Calculated properties

[LDA] SnBi4S7 (P-3m1), +2.4% uniaxial strain along [11-20]: volume per atom = 24.3 Å³ per atom
[HSE06] BaCa₂Al (P4/mmm), on the lattice of BaCa2Mg (remark: doubtful): DOS near EF (about ±0.2 eV) = 0.967 states/eV per atom
[rVV10] 1T-MnSe2 (P-3m1), +2.25% biaxial strain in the (0001) plane, other dimensions held: lowest zone-center optical phonon frequency (negative if imaginary) = 130.9 1/cm
[r2SCAN] Y₃Lu₃Al₂O₂ (Fmmm): volume per atom = 20.2 Å³ per atom
[r2SCAN] orthorhombic silver selenide: theoretical band-gap energy = 0.00 eV [expt.: band gap = 0.2 eV (polycrystal)]
[SG4] Sr₃CaS₂O₂ (P4/mmm): electron effective mass m* = 0.40 mₑ
[PET-OMat-S (machine-learned potential)] GaB₄As₃Sb₂ (R3m): C11 = 185.2 GPa, C12 = 45.79 GPa, C13 = 19.71 GPa, C33 = 84.52 GPa, C44 = -5.61 GPa
[PET-OMAD-S (machine-learned potential)] SnGe₁₂Si₃ (P3m1): lowest zone-center optical phonon frequency (negative if imaginary) = 26.42 1/cm
[HSE06] C49 TiSi2 (Cmcm) (remark: without LO-TO splitting): highest-frequency Γ mode without LO–TO splitting = 476 1/cm
[PBEsol] CaI₂ (calcium iodide) (P6̄2m): lowest zone-center optical phonon frequency (negative if imaginary) = -31.44 1/cm, mean high-frequency relative permittivity = 5.423, static refractive index n(0) averaged over directions = 2.329, linear birefringence (e-ray index minus o-ray index) = -0.022 [expt.: CaI2 (P-3m1): refractive index = 1.8 (at 410 nm)]
[r2SCAN] CuAlSTe (I212121): volume per atom = 22.6 Å³ per atom
[HSE06] BaSrSn2N4 (I-4), +1% uniaxial strain along [110]: theoretical direct band gap = 2.260 eV
[SCAN] Ta2ZrWC3 (R3m), on the lattice of Ta2NbWC3: DOS near EF (about ±0.2 eV) = 0.387 states/eV per atom
[r2SCAN] ScAu4Sn (F-43m): DOS near EF (about ±0.4 eV) = 0.559 states/eV per atom, maximum zone-centre vibrational frequency of the computational cell = 218.1 1/cm
[rVV10] Hf₃C₂N (P3̄m1): DOS near EF (about ±0.2 eV) = 0.163 states/eV per atom
[RS-DDH] RbO3Cl (R3m), on the lattice of CsO3Cl: theoretical direct band gap = 9.582 eV
[PET-OMat-S (machine-learned potential)] Cd3MgS2Se2 (P3m1): C44 = 14.61 GPa, ν_VRH = 0.348, aggregate compressional wave velocity VP = 3.986 km/s, transverse sound velocity vt of the polycrystalline aggregate = 1.925 km/s, Debye temperature from elastic constants = 214.0 K
[PET-MAD-S 1.6 (machine-learned potential)] InAlN₂ (P3m1), +1% biaxial strain in the (11-20) plane: strain energy = 2.762 meV atom⁻¹, average in-plane stress (tensile positive) = 3.376 GPa
[r²SCAN+D3(BJ)] TaBiO5 (C2/c) (remark: without LO-TO splitting): highest-frequency Γ mode without LO–TO splitting = 912 1/cm
[LDA] BaSrNb2O6 (Fm-3m) (remark: doubtful: the cell and its end members may not have kept one structure): ΔE_mix vs. Pm3̄m BaNbO₃ and Pm3̄m SrNbO₃ = 2.766 meV atom⁻¹
[r2SCAN] TiMoInC (P-6m2): e-ph resistivity at 300 K (I ∥ ab) = 34.41 μΩ·cm, c-axis resistivity due to electron-phonon scattering at 300 K = 72.43 μΩ·cm, λep = 0.342, electron mean free path λ (300 K) = 4.878 nm
[r²SCAN+D3(BJ)-ATM] HfZr₂GeO₈ (P4̄2m): mean high-frequency relative permittivity = 4.754, static refractive index n(0) averaged over directions = 2.180, linear birefringence (e-ray index minus o-ray index) = -0.009
[HSE06+D3(BJ)] CH₅NO₂ (Pc): lowest zone-center optical phonon frequency (negative if imaginary) = 53.20 1/cm
[MS1] RbK₂H₂F (I4/mmm), +0.75% biaxial strain in the (001) plane: strain energy = 0.209 meV atom⁻¹, average in-plane stress (tensile positive) = 0.314 GPa
[MACE-MPA-0 (machine-learned potential)] VFeIrPt (Pmmm): VRH shear modulus G = 141.7 GPa, polycrystalline Young's modulus (Hill) = 358.1 GPa, ν_VRH = 0.263, aggregate compressional wave velocity VP = 5.423 km/s, transverse sound velocity vt of the polycrystalline aggregate = 3.073 km/s, Debye temperature from elastic constants = 425.5 K
[HSE06+D3(BJ)] LiS₈ (C2/m) (remark: without LO-TO splitting): highest-frequency Γ mode without LO–TO splitting = 741 1/cm
[HSE06] YCoGa₂ (Cmcm): lowest zone-center optical phonon frequency (negative if imaginary) = 101.0 1/cm
[LDA] alpha-magnesium sesquicarbide: volume per atom = 12.1 Å³ per atom
[PET-MAD-S 1.6 (machine-learned potential)] BaAl₂GaSi (I4mm): volume per atom = 21.8 Å³ per atom
[PBEsol] Li₃Lu₂ScPt₃Sn₃ (Imm2), on the lattice of Li3Lu2ScPt3Ge3: theoretical band-gap energy = 1.06 eV
[EV93] CsAlSe₂ (Ama2) (remark: doubtful): directionally averaged hole effective mass (harmonic mean) = 2.453 mₑ
[r2SCAN] Au3AsTe4 (I-42m), +1.5% biaxial strain in the (001) plane (remark: without LO-TO splitting): highest-frequency Γ mode without LO–TO splitting = 168 1/cm